First-principles data

| compound | space group | experiment | method | V/N [Å^3/atom] |
|---|---|---|---|---|
| NaCuZnSnS4 | I-4 | - | PET-MAD-S 1.6 (machine-learned potential) | 22.1 |
| Co2GaGe2 | P-3m1 | - | PBEsol | 13.4 |
| Sc3Se | Cmcm | - | r²SCAN+D3(BJ)-ATM+SOC | 21.0 |
| BiHf4In | Cmmm | - | r2SCAN | 22.2 |
| Sn2Se3Te | Pmn21 | - | r²SCAN+D3(BJ)-ATM | 28.1 |
| Pb4S3Se | Pmmn | - | PBEsol | 26.3 |
| AlO | I4/mmm | - | rSCAN | 12.7 |
| AlB2GaP4 | Cm | - | r2SCAN | 15.7 |
| BLiSe2 | I-42d | - | MACE-MPA-0 (machine-learned potential) | 18.1 |
| Ag2BaSSeSnTe2 | P1 | - | PBEsol | 29.1 |
| Pt4Ag | C2/m | - | PET-OMat-S (machine-learned potential) | 15.9 |
| roquesite (CuInS2) | - | volume = 21.20 Å³/atom (diffraction) | HSE06 | 21.5 |